Computed values

1. rhombohedral CsClF6 (R-3m): hybrid DFT (HSE06) computed band gap 4.58 eV
2. In4Al3P6Sb (R3m): B3PW91 computed band gap 1.51 eV
3. monoclinic Sc4SnSbTe2 (P2/m), keeping the Sc4SnAsTe2 lattice: r²SCAN-L computed band gap 0.00 eV
4. tetragonal Cs2TiClBr5 (I4mm): vdW-DF3-opt1 computed band gap 1.49 eV
5. rhombohedral In5P2As2Sb (R3m): HSEsol computed band gap 0.00 eV
6. monoclinic lithium vanadium oxide Li3VO4 (C2/m), keeping the Li3NbO4 lattice: DFT (PBEsol) computed band gap 1.17 eV; vs measured: unstrained Li3VO4 (Pmn21): optical gap = 3.87 eV (single crystal, UV-visible transmission edge)
7. Zr4Ti4Ag3Hg (I4mm): hybrid DFT (HSE06) computed band gap 0.00 eV
8. trigonal intermetallic IrCo4Ni3 (P3m1): vdW-DF computed band gap 0.00 eV
9. triclinic ordered P2Te0.25Se2.75 (P1): HSE06+D3(BJ) computed band gap 2.34 eV
10. trigonal barium iron tin oxide Ba3FeSn2O9 (P-3m1), -1.6% [11-20] uniaxial strain: hybrid DFT (HSE06) computed band gap 0.00 eV
11. cubic copper bismuth telluride Cu3BiTe4 (P-43m): PBEsol+D3(BJ) computed band gap 0.00 eV
12. Li6PO5Br (F-43m): rSCAN computed band gap 6.11 eV
13. orthorhombic Co3GeSi (Cmcm), -1.6% (001) biaxial strain: AM05 computed band gap 0.00 eV
14. orthorhombic ordered Ba0.25Ca0.75Se (Cmmm), keeping the BaCa3S4 lattice: DD-RSH-CAM computed band gap 2.97 eV
15. trigonal intermetallic Ni7Cu2 (P-31m), P = 8 GPa: DFT (PBEsol) computed band gap 0.00 eV
16. WTi2IrO8 (Cmm2), +1.5% uniaxial strain along [001]: LAK computed band gap 0.00 eV